an optimally tuned hybrid with spin-orbit coupling predicts that InI (Cmcm) (on the r2SCAN+rVV10 structure) has a calculated least direct gap of 1.72 eV.
r2SCAN+rVV10 predicts that barium nickel fluoride (Cmc21, No. 36) has a spin moment of Ni of 1.68 μB. In the lab, BaNiF4 (Cmc21) shows an ordered moment of 1.96 μB (orthorhombic, for Ni, 4.2 K).
HSE06 gives nickel tantalate (P42/mnm, No. 136) (on the r2SCAN+rVV10 structure) (remark: on the structure from r²SCAN+rVV10) an electronic permittivity of 4.80.
PBEsol gives 1T-platinum disulfide a volume of 17.6 Å³/atom. When PtS2 (P-3m1) is measured, the volume is 18.26 Å³/atom (diffraction).
r2SCAN+D3 predicts that Ba2Cu3O4Cl2 (I4/mmm, No. 139) has an energy of formation of -1.78 eV/atom.
optB88-vdW predicts that calcite-type iron borate (R-3c, No. 167) has a calculated least direct gap of 0.76 eV.
r2SCAN+D3 gives neodymium hexaboride (Pm-3m, No. 221) an energy of formation of -0.55 eV/atom. Experiment gives it a formation enthalpy of -327 kJ/mol, or -0.484 eV per atom (at 298 K).
PBE+D3 predicts that titanium monoboride (Pnma, No. 62) has a lattice constant a of 6.041 Å, a lattice constant b of 3.021 Å and a lattice constant c of 4.510 Å. Experiment gives it a = 6.14, b = 3.06, c = 4.57 Å (polycrystal, Debye-Scherrer X-ray powder diffraction, on the paper's own axes).
r2SCAN, corrected for spin-orbit coupling gives Bi7O5F11 (C2, No. 5) an energy of formation of -2.04 eV/atom.
HSE06+D3 predicts that olivine-type Mg2GeSe4 has a volume of 22.7 Å³/atom.
optB88-vdW gives Sr3Cu2Sc2O5S2 (I4/mmm, No. 139) an energy of formation of -2.66 eV/atom.
PBE gives iridium triantimonide (Im-3, No. 204) an energy of formation of -0.33 eV/atom. When it is measured, the formation enthalpy is -182 kJ/mol, or -0.4716 eV/atom (powder, high-temperature direct synthesis calorimetry).
PET-OMat, Reuss's bound at 300 K, on a structure that the potential relaxed and DFT didn't predicts that tetraberyllium boride (P4/nmm, No. 129) has a bulk modulus of 125 GPa. Experiment gives Be4B (P4/nmm) a bulk modulus of 123 GPa (298 K, adiabatic).
PBEsol-1/2 predicts that CdI2-type cobalt(II) bromide (on the r2SCAN+U+rVV10 structure) has a calculated band gap of 0.35 eV. In experiments on CoBr2 (P-3m1), the band gap is 3.0 eV (film, 1 layer, scanning tunnelling spectroscopy).
r²SCAN gives Pb4(BO3)2(SO4) (P21/c, No. 14) a cohesive energy of 5.01 eV per atom.
vdW-DF-cx predicts that Heusler Pd2HfAl (Fm-3m) has a longitudinal speed of sound of 4.31 km/s, a transverse speed of sound of 1.44 km/s and a Debye temperature of 193 K. Measurements on it find a Debye temperature of 182 K (polycrystal, calorimetric, T³ term of the low-temperature heat capacity).